Q: What does GGA-PBEsol give for α-WO3 in P4/nmm?
A: The polycrystalline shear wave velocity is 3.806 km s⁻¹ and the Debye temperature derived from elastic moduli is 524.2 K.
In experiments on WO3 (phase not stated), the Debye temperature is 380 K (1 to 55 K, calorimetric, heat capacity).

Q: What does PBEsol+D3 give for orthorhombic Cu3AsS4 in Pmn21?
A: The calculated widest band gap in the vicinity of the Fermi level is 0.974 eV and the calculated E_gap (HOMO-LUMO) is 0.020 eV.
Experiment gives Cu3AsS4 (Pmn21) a band gap of 1.24 eV.

Q: What does GGA-PBEsol give for a neutral palladium monovacancy (10-fold site) in tetragonal ScPd7As2 in I4/mmm (vs. pure elements, 30 atoms/cell)?
A: The defect formation energy is 0.77 eV.

Q: What does r²SCAN+SOC give for the (110) surface of YB6 in Pm-3m (8.6 Å film)?
A: The E_vac − EF is 5.25 eV.
Experimentally, YB6 (Pm-3m) has a work function of 2.2 eV.